DFT results

Q: What does DFT (LDA) give for InGaSe2Te in Cm?
A: The average DOS within approximately ±0.2 eV of the Fermi level is 0.228 states/eV per atom.

Task: estimate the MACE-MPA-0 (machine-learned potential) result for LiBSe2 in R3m.
Answer: lowest optical phonon frequency at Γ (imaginary shown as negative) 73.80 cm^-1

Task: estimate the DFT-PBEsol result for Fe2RhAl in P4/mmm.
Answer: average DOS within approximately ±0.2 eV of the Fermi level 0.768 states/eV per atom, Fermi velocity averaged over the Fermi surface 2.786 10⁵ m/s, spin polarization ratio near the Fermi energy 40.08 % and largest local spin magnetic moment μ_spin 2.069 Bohr magnetons

Task: estimate the DFT-PBE result for NaMgSb in P4/nmm (ε_biax = -3.6% in the (001) plane, all other strains zero).
Answer: mean nearest-neighbour distance 2.967 Å, minimum distance from Mg to its nearest neighbors 2.873 Å and longest Mg–X distance (X = first-shell neighbor) 3.549 Å

Q: What does DFT-PBE give for MgMnSe2 in P-4m2?
A: The B0 is 46 GPa.

Task: estimate the DFT-PBE result for purple plague (Al2Au).
Answer: volume per atom 19 Å³ per atom
Experimentally, it has a volume of 18.00 Å³/atom (diffraction).

Task: estimate the DFT-PBEsol result for Ni3Zn3GaSb in Amm2 (at p = 8 GPa).
Answer: lattice parameter a 4.190 Å, cell parameter along the b axis 5.294 Å, unit cell dimension c 9.177 Å, calculated density 9.196 g cm⁻³, mean nearest-neighbour distance 2.484 Å and minimum distance from Ga to its nearest neighbors 2.465 Å

Task: estimate the DFT-PBEsol result for Mg2TiO4 in P-3m1 (remark: without LO-TO splitting).
Answer: highest-frequency Γ mode without LO–TO splitting 757 cm^-1
Experimentally, Mg2TiO4 (alloy, Fd-3m) has a highest zone-centre phonon of 728 cm⁻¹ (Raman spectroscopy).

Q: What does MS2 give for fluorite-type LaH2 in Fm-3m?
A: The theoretical electronic band gap is 0.0 eV.
In the lab, it shows a band gap of 0 eV (a metal, no gap).

Q: What does HSE06@PBE give for T1-phase NaNbO3?
A: The theoretical minimum direct energy gap is 3.642 eV.
Experimentally, NaNbO3 (Pbcm) has a smallest direct gap of 4.45 eV (295 K, spectroscopic ellipsometry).

Task: estimate the HSEsol result for ZrS2 in P-3m1.
Answer: theoretical electronic band gap 1.3 eV
Experimentally, ZrS2 (P-3m1) has a band gap of 1.82 eV.

Task: estimate the DFT-PBE result for Ti4W3IrSi8 in Pm.
Answer: average DOS within approximately ±0.4 eV of the Fermi level 0.630 states/eV per atom

Task: estimate the DFT-PBE result for NbW3S2Se6 in Cm (remark: doubtful: it includes the strain energy of another functional's geometry).
Answer: E_f -0.7 eV per atom

Q: What does PBE+D3(BJ) give for ZrSSe in P3m1 (-1.2% uniaxial strain along [11-20])?
A: The volume per atom is 23 Å³ per atom.

Task: estimate the DFT (LDA) result for Ti5Nb2N7 in C2/m (C2/m order with 38% unlike pairs).
Answer: volume per atom 10 Å³ per atom

Task: estimate the MACE-MPA-0+D3(BJ) (machine-learned potential) result for trigonal Se (remark: doubtful: it relaxed to a cell whose proportions differ from the given one's by over 8%).
Answer: volume per atom 29 Å³ per atom
When it is measured, the volume is 27.10 Å³/atom (diffraction).

Task: estimate the SevenNet-0 (machine-learned potential) result for KEuHfWO6 in F-43m.
Answer: lowest optical phonon frequency at Γ (imaginary shown as negative) -121.6 cm^-1

Q: What does PBE+D3(BJ) give for VPt2Se6 in P-3m1?
A: The net magnetic moment μ is 0.1 μB/atom.

Q: What does DFT-r2SCAN give for ordered Sn0.25Si0.25Ge0.5 in Pm (+0.75% biaxial strain parallel to (100))?
A: The longest Sn–X distance (X = first-shell neighbor) is 2.659 Å and the out-of-plane strain ε⊥ for the (100) orientation is -0.398 %.

Task: estimate the DFT-PBEsol result for LuGaN2 in R-3m (keeping the ScGaN2 lattice).
Answer: mean nearest-neighbour distance 2.151 Å and ⟨d⟩ from the Lu site to its 6 NNs 2.230 Å

Task: estimate the GFN1-xTB (tight binding) result for hexagonal-diamond Ge in P63/mmc (-3% biaxial strain parallel to (0001)) (remark: without LO-TO splitting).
Answer: highest-frequency Γ mode without LO–TO splitting 255 cm^-1
As measured, unstrained Ge (4-layer polytype, P63/mmc) has a highest zone-centre phonon of 299 cm⁻¹ (powder, Raman).

Task: estimate the DFT (LDA) result for corundum-type In2O3 in R-3c.
Answer: calculated density 7.450 g cm⁻³, mean nearest-neighbour distance 2.110 Å, lattice parameter a 5.462 Å, unit cell dimension c 14.37 Å and ⟨d⟩ from the In site to its 6 NNs 2.173 Å
When it is measured, the density is 7.31 g/cm³ (rhombohedral) and a = 5.487, c = 14.51 Å (α, corundum).

Q: What does DFT-PBEsol give for LiPb in P4/mmm?
A: The B0 is 36 GPa.

Task: estimate the DFT-PBE result for ordered BaZr0.5Ti0.5O3 in P4/mmm (starting from the P4/mmm structure).
Answer: theoretical minimum direct energy gap 2.060 eV

Task: estimate the DFT-r2SCAN result for Sr2GeSi2O8 in P4bm (remark: doubtful: it includes the strain energy of another functional's geometry).
Answer: E_f -2.9 eV per atom

Q: What does DFT-HSE06 give for Cd3MnAs2I2 in P3m1 (ferromagnetic (0001) sheets with alternating magnetization)?
A: The net magnetic moment μ is 0.0 μB/atom.

Q: What does PET-OMAD-S (machine-learned potential) give for Zr2TiPdSi4 in Pm (+2.4% biaxial strain parallel to (010))?
A: The volume per atom is 16 Å³ per atom.

Task: estimate the DFT-r2SCAN result for Ta in Im-3m.
Answer: volume per atom 18 Å³ per atom
When Ta (Im-3m) is measured, the volume is 18.01 Å³/atom (diffraction).

Task: estimate the r2SCAN+rVV10 result for cubic perovskite LaAlO3 (+1.6% biaxial strain parallel to (001)).
Answer: me* 0.53 mₑ

Task: estimate the DFT-PBE result for CdIn in Pm-3m.
Answer: E_f 0.0 eV per atom

Q: What does PET-OMat-S (machine-learned potential) give for AgAl4 in I4/mmm?
A: The volume per atom is 17 Å³ per atom.

Q: What does DFT-PBE give for Ru6PdNiSi4 in Pm (-1.5% biaxial strain parallel to (001))?
A: The volume per atom is 13 Å³ per atom.